First-principles data

- MnP-type PtSi(010) slab, 3.6-Å-thick slab: r²SCAN+SOC WF 5.1 eV; vs observed: PtSi (Pnma): work function = 5.4 eV (approximate mid-value of reported values)
- AgBiAsCl in R3m, freestanding sheet, layer count 2: r²SCAN+D3(BJ) (remark: doubtful) WF 3.6 eV
- ScCoSi in Pnma, (010) surface, 7.9 Å film: PBEsol WF 4.2 eV
- TiRuGe in P4/nmm, (001) surface, 6.1 Å film: PBE WF 3.7 eV
- WNb, (100)-oriented slab, roughly 10 Å in thickness, outermost Nb sites occupied by Ta: optB88-vdW WF 4.3 eV
- TaWMo in I4mm, (100) surface, 7.9 Å film: PBE WF 3.4 eV
- vulcanite (CuTe) in Pmmn, sheet, 1 layer: r²SCAN+D4 WF 4.5 eV
- W2MoSi6(100) slab in Fmmm, 6.8-Å-thick slab: r2SCAN WF 4.3 eV
- NbMoS3Se, chlorine atom occupying a sulfur lattice site (Cl_S) (site 1 of 3) in a sheet, 16.7% Cl substitution: r2SCAN WF 5.7 eV
- PtNiSi(110) slab in F-43m, 7.8-Å-thick slab: PBEsol WF 5.1 eV
- Ni2AuInBi(11-20) slab in P3m1, 8.7-Å-thick slab: PBEsol WF 4.5 eV
- Sb, (0001)-oriented slab, roughly 15 Å in thickness, outermost Sb sites occupied by Bi: PBEsol WF 3.7 eV
- WMn(010) slab in Cmmm, 8.6-Å-thick slab: PBEsol WF 4.9 eV
- ZrPtSi2 in Pmn21, (100) surface, 6.1 Å film: PBEsol WF 4.3 eV
- CaBGeP, (100)-oriented slab, thickness: approx. 8 Å, indexing: ordered cell: PBEsol WF 3.7 eV
- C54 TiGe2(100) slab in Fddd, 3.7-Å-thick slab: LDA WF 4.3 eV
- Ta2NbC3 in P-3m1, (10-10) surface, 5.5 Å film: PBE WF 4.3 eV
- CoCu in P-6m2, (11-20) surface, 3.7 Å film: PBE WF 4.5 eV
- PdSe2(110) slab in Pa-3, 6.7-Å-thick slab: PBEsol WF 5.0 eV; vs observed: PdSe2 (puckered pentagonal layered, Pbca): work function = 4.88 eV (film, 20 layers, Kelvin probe force microscopy)
- fcc Ti(001) slab, 6.2-Å-thick slab: r2SCAN WF 3.9 eV; vs observed: Ti (P63/mmc): work function = 4.33 eV (approximate)
- rhombohedral graphite (C) in R-3m, sheet, 3 layers: PBEsol WF 4.4 eV; vs observed: C (graphene): work function = 4.5 eV (monolayer, neutral graphene)
- B1 TaC(110) slab, 4.7-Å-thick slab: r²SCAN+D3(BJ) WF 4.1 eV; vs observed: TaC (Fm-3m): work function = 3.8 eV
- MoCo2B4, (001)-oriented slab, ~12 Å thick: r2SCAN WF 5.1 eV
- SiSn(11-20) slab in P63/mmc, 7.6-Å-thick slab: PBE WF 4.5 eV
- Li2MgPb(0001) slab in P63/mmc, 8.6-Å-thick slab: r²SCAN+D3(BJ) (remark: doubtful: the k-mesh, or the interpolation on it, may be too coarse) WF 3.0 eV
- VTaO4 in Cmmm, (010) surface, 6.7 Å film: PBE WF 4.7 eV
- hcp La(0001) slab, 18.2-Å-thick slab: r²SCAN+D3(BJ) WF 3.2 eV; vs observed: La (α, hexagonal, P63/mmc): work function = 3.5 eV
- hcp Ru in P63/mmc, (0001) surface, 8.6 Å film: PBEsol WF 5.2 eV; vs observed: work function = 5.4 eV ((0001) face)
- Fe2AlB2 in Cmmm, (100) surface, 7.2 Å film: r2SCAN (remark: doubtful) WF 4.7 eV
- HfSi2(100) slab in Fddd, 5.1-Å-thick slab: PBE WF 3.7 eV; vs observed: HfSi2 (Cmcm): work function = 4.51 eV (298 K)
- GeCrTe3, neutral antisite tellurium on the chromium sublattice (Te_Cr) in a sheet, calculated in a cell of 30 atoms: r2SCAN WF 4.4 eV
- WMo3(0001) slab in R-3m, 5.5-Å-thick slab: PBEsol WF 4.1 eV